{"compound": "monoclinic copper zirconium telluride Cu2ZrTe3", "space_group": "P21/m, no. 11", "method": "HSE06+D3(BJ)", "remark": "doubtful", "computed direct gap Eg,dir [eV]": 0.509}
{"compound": "InPbSb", "space_group": "P63mc", "system": "-1.5% biaxial strain in the (0001) plane", "method": "DFT (PBEsol)", "electronic DOS in a window of about ±0.2 eV centered on the Fermi energy [states/eV per atom]": 0.405, "E(ε) − E(0) [meV atom⁻¹]": 2.575, "average in-plane stress (tensile positive) [GPa]": -0.965}
{"compound": "RuCo3NiAg3", "space_group": "P1", "system": "P1 order with 43% unlike pairs", "method": "HSE06 hybrid DFT", "electronic DOS in a window of about ±0.4 eV centered on the Fermi energy [states/eV per atom]": 0.340, "electron spin polarization in an energy window around EF [%]": -9.96, "maximum spin magnetic moment on a single atom [μ_B]": 2.177}
{"compound": "tetragonal Nb-W-Mo compound NbW5Mo2", "space_group": "P42/mmc, no. 131", "method": "HISS", "computed band gap Eg [eV]": 0.00}
{"compound": "Nb2NiBi", "space_group": "P21/m", "system": "+1% biaxial strain in the (010) plane, other dimensions held", "method": "HSE06 hybrid DFT", "electronic DOS in a window of about ±0.2 eV centered on the Fermi energy [states/eV per atom]": 0.536, "E(ε) − E(0) [meV atom⁻¹]": 3.222, "average in-plane stress (tensile positive) [GPa]": 2.732}
{"compound": "tetragonal lithium orthothiostannate", "space_group": "I-42m, no. 121", "method": "PET-OMAD-S (machine-learned potential)", "VRH shear modulus G [GPa]": 11.45, "Young's modulus (Voigt–Reuss–Hill average) [GPa]": 29.09, "c11 [GPa]": 54.51, "c12 [GPa]": 15.24, "c13 [GPa]": 16.20, "c33 [GPa]": 17.63}
{"compound": "monoclinic ordered AlI0.5Br0.5", "space_group": "C2/m, no. 12", "method": "r2SCAN+D3(BJ)", "hole effective mass (harmonic mean over directions) [m_0]": 0.297}
{"compound": "orthorhombic ordered HfCo2Mg0.5Zn0.5", "space_group": "Amm2, no. 38", "method": "PET-OMat-S (machine-learned potential)", "VRH shear modulus G [GPa]": 63.84, "Young's modulus (Voigt–Reuss–Hill average) [GPa]": 166.8, "νH": 0.307, "vL (polycrystal) [km/s]": 4.758, "vt (polycrystal) [km/s]": 2.512, "Debye temperature derived from elastic moduli [K]": 346.9}
{"compound": "monoclinic C8H4N2S2", "space_group": "P21/c, no. 14", "system": "pressurized to 4.5 GPa", "method": "M08-SO", "computed band gap Eg [eV]": 5.85}
{"compound": "orthorhombic Pt-Ru-Ni compound Pt3RuNi4", "space_group": "Pmm2, no. 25", "method": "AM05", "net spin moment [μ_B/atom]": 0.27}
{"compound": "Cr2Pt2AgAu3", "space_group": "Fmmm", "method": "r2SCAN meta-GGA", "vL (polycrystal) [km/s]": 3.866, "vt (polycrystal) [km/s]": 1.821, "Debye temperature derived from elastic moduli [K]": 241.3}
{"compound": "trigonal Sc-Ta-Nb compound ScTa6Nb2", "space_group": "P-3m1, no. 164", "system": "+2% axial strain in the [11-20] direction", "method": "DFT (PBEsol)", "atomic volume [Å3/atom]": 18.1}
{"compound": "orthorhombic calcium lead telluride CaPb2Te3", "space_group": "Immm, no. 71", "system": "-0.5% axial strain in the [010] direction", "method": "HSE06 hybrid DFT", "computed direct gap Eg,dir [eV]": 1.883}
{"compound": "rhombohedral LaB2C", "space_group": "R-3m, no. 166", "method": "DFT-LDA", "K0 [GPa]": 155}
{"compound": "orthorhombic indium gallium aluminum nitride InGa4AlN6", "space_group": "Pmm2, no. 25", "method": "PET-MAD-S 1.6 (machine-learned potential)", "VRH shear modulus G [GPa]": 100.8, "Young's modulus (Voigt–Reuss–Hill average) [GPa]": 255.9, "νH": 0.269, "calculated Vickers hardness (empirical relation) [GPa]": 15.23, "vL (polycrystal) [km/s]": 7.348, "vt (polycrystal) [km/s]": 4.133}
{"compound": "orthorhombic copper indium oxide Cu3InO6", "space_group": "Cmmm, no. 65", "method": "BEEF-vdW", "remark": "doubtful", "ΔEf [eV atom⁻¹]": -0.69}
{"compound": "FeAu4PdSb", "space_group": "P4/mmm", "method": "optPBE-vdW", "remark": "not the ground state", "net spin moment [μ_B/atom]": 0.00}
{"compound": "tetragonal tin telluride SnTe3", "space_group": "P4/nmm, no. 129", "system": "P21/m symmetry prior to optimization", "method": "HSE06 hybrid DFT", "remark": "doubtful: it includes the strain energy of another functional's geometry", "ΔEf [eV atom⁻¹]": -0.04}
{"compound": "Cl", "space_group": "Cmce", "system": "at 6 GPa", "method": "HSE06+D3", "computed direct gap Eg,dir [eV]": 4.198, "hole effective mass (harmonic mean over directions) [m_0]": 0.974}
{"compound": "Nb3Ru4Ti", "space_group": "I4/mmm", "method": "HISS", "electronic DOS in a window of about ±0.2 eV centered on the Fermi energy [states/eV per atom]": 0.611, "VRH shear modulus G [GPa]": 107.6, "Young's modulus (Voigt–Reuss–Hill average) [GPa]": 284.7, "c11 [GPa]": 419.3, "c12 [GPa]": 201.3, "c13 [GPa]": 201.9}
{"compound": "tetragonal ordered Cs0.5Rb0.5CaAs", "space_group": "P4mm, no. 99", "method": "DFT (PBEsol)", "hole effective mass (harmonic mean over directions) [m_0]": 0.810}
{"compound": "tetragonal Ti-Al compound TiAl4", "space_group": "I4/m, no. 87", "method": "mBEEF", "atomic volume [Å3/atom]": 15.8}
{"compound": "orthorhombic CuSrO2", "system": "+2% axial strain in the [010] direction", "method": "HISS", "remark": "doubtful", "computed band gap Eg [eV]": 1.51, "observed": "CuSrO2 (Cmcm): optical gap 1.42 eV (roughly, for light polarised along the Cu–O chains, at 300 K, by optical absorption and photoreflectance, on a single crystal)"}
{"compound": "trigonal lithium silver thallium selenide LiAg2TlSe2", "space_group": "P-3m1, no. 164", "method": "GAM", "remark": "without LO-TO splitting", "ω_max(Γ) [cm⁻¹]": 233}